Simulation summary

Calculations on cubic NbTaCaO6 (F-43m) with PBEsol (remark: doubtful) yield a reciprocal of the direction-averaged inverse hole effective mass of 1.483 m0.
With PBEsol, we obtain for trigonal ordered Ga0.25Al0.75N (P3m1) (+1.6% uniaxial strain along [0001], other dimensions held) a ⟨dNN⟩ of 1.911 Å, a shortest Ga–X distance (X in the first shell) of 1.933 Å and a longest Ga–neighbour distance in the first coordination sphere of 1.981 Å.
With PBEsol, we obtain for trigonal GaInNSb (P3m1) (+3% biaxial strain in the (0001) plane) a N(E) within ~0.2 eV of EF of 0.191 states/eV per atom and an average in-plane normal stress (+ tensile, − compressive) of 3.687 GPa.
With PBEsol, we obtain for tetragonal Sn3TiO6 (P4/mmm) (remark: doubtful) an electron effective mass of 0.70 m0.
Calculations on monoclinic WGeSi2O8 (C2/m) (-0.5% uniaxial strain along [010]) with PET-OMat-S (machine-learned potential) yield a volume of 9 Å³ per atom.
With PET-MAD-S 1.6 (machine-learned potential), we obtain for monoclinic GaAlNAs (Pc) a formation enthalpy of -0.4 eV atom⁻¹.
With PBEsol, we obtain for RbWN2F (P4/mmm) a N(E) within ~0.2 eV of EF of 0.317 states/eV per atom.
Calculations on ScCu2AlO4 (P-3m1) with PBEsol yield an electron effective mass of 0.60 m0.
With PBEsol, we obtain for rhombohedral Li4NCl (R-3m) (-2% biaxial strain in the (0001) plane) a (0001) out-of-plane strain of 0.857 %.
Calculations on tetragonal TiPbO2Te (P4/mmm) with SevenNet-l3i5 (machine-learned potential) yield a formation enthalpy of -1.3 eV atom⁻¹.
With PBE+D3(BJ), we obtain for monoclinic TaInS2Se2 (Pm) (-0.5% biaxial strain in the (100) plane) a volume of 23 Å³ per atom.
With r²SCAN, we obtain for cubic MnFe (Pm-3m) a magnetization M of 1.5 μ_B/atom.
With PBE, we obtain for Co2PtPd (Cmmm) (spins alternating (010) planes) a volume of 13 Å³ per atom.
Calculations on In2SeS (P-6m2) (P-6m2 order with 0% unlike pairs) with PBE+D3(BJ) yield a density ρ of 5.072 g/cm³, a ⟨dNN⟩ of 2.598 Å, a cell parameter a of 3.957 Å and a lattice parameter c of 32.91 Å.
With HSE06@PBE, we obtain for cubic ordered AlSb0.25As0.75 (P-43m) (+1.5% biaxial strain in the (001) plane, other dimensions held) a computed Eg^dir of 1.286 eV.
With PET-OMat-S (machine-learned potential), we obtain for trigonal AlGaIn4N6 (P3m1) (remark: without LO-TO splitting) a highest Γ-point phonon frequency of 727 cm-1.
Calculations on monoclinic NbW3S4Te4 (Pm) (-1.2% biaxial strain in the (010) plane) with r2SCAN+D3(BJ) yield a longest Nb–neighbour distance in the first coordination sphere of 2.411 Å and a (010) out-of-plane strain of 0.485 %.
With PBE+D3(BJ), we obtain for orthorhombic CdSn5O6 (Pmm2) (+0.5% biaxial strain in the (001) plane) (remark: doubtful) a N(E) within ~0.4 eV of EF of 0.126 states/eV per atom.
With LAK, we obtain for monoclinic Sn3TiS4Te4 (C2/m) (+5.4% shear strain between [100] and [010]) a computed electronic band gap of 0.0 eV.
Calculations on Y2Sc3GaN6 (Cm) with PBE yield a volume of 12 Å³ per atom.
With PBEsol, we obtain for hexagonal CuNi4La (P-6m2) (+1.5% uniaxial strain along [0001]) a volume of 14 Å³ per atom.
With PET-MAD-S 1.6 (machine-learned potential), we obtain for cubic Fe (Fm-3m) a B0 of 247 GPa. Experimentally, Fe (bcc, Im-3m) has a bulk modulus of 173 GPa.
Calculations on cubic NaTaO3 (Pm-3m) with HSE06@PBE yield a computed electronic band gap of 4.1 eV. Measurements on NaTaO3 (orthorhombic perovskite, Pnma) find a band gap of 4.0 eV.
Calculations on tetragonal ZrO2 with LDA yield a volume of 11 Å³ per atom. When ZrO2 (P42/nmc) is measured, the volume is 11.13 Å³/atom (diffraction).
Calculations on rhombohedral In3B2As5 (R3m) with PET-OMat-S (machine-learned potential) yield a B0 of 61 GPa.
With HSE06@PBE, we obtain for monoclinic ordered Ge0.5Si0.5O2 (Cc) (+1% biaxial strain in the (100) plane) a computed Eg^dir of 6.622 eV.
With PBEsol, we obtain for orthorhombic Cr2OTeI2 (Pmm2) a N(E) within ~0.2 eV of EF of 0.542 states/eV per atom, a spin polarization near the Fermi level of 88.20 % and a maximum spin magnetic moment on a single atom of 3.795 μ_B.
With r²SCAN, we obtain for Mg3Al4 (C2/m) (+2% biaxial strain in the (001) plane) a DOS at the Fermi level of 0.367 states/eV per atom.
With PBEsol, we obtain for orthorhombic TiHfN (Pmn21) (+2.4% biaxial strain in the (010) plane) a N(E) within ~0.2 eV of EF of 0.485 states/eV per atom, an elastic strain energy of 11.73 meV/atom and an average in-plane normal stress (+ tensile, − compressive) of 5.847 GPa.
Calculations on orthorhombic LaTe3 (Cmcm) (+1% uniaxial strain along [010]) with PBE+D3(BJ) yield a volume of 31 Å³ per atom.
Calculations on monoclinic PbSeO3 (P21/m) (+0.8% biaxial strain in the (001) plane) with HSE06@PBE yield a computed electronic band gap of 3.9 eV. Measurements on unstrained PbSeO3 (P21/m) find a band gap of 3.17 eV.
With PBE, we obtain for rhombohedral TaLaBa2O6 (R-3) (+4.5% biaxial strain in the (0001) plane, other dimensions held) a ⟨dNN⟩ of 2.266 Å, a shortest Ta–X distance (X in the first shell) of 2.052 Å and a longest Ta–neighbour distance in the first coordination sphere of 2.052 Å.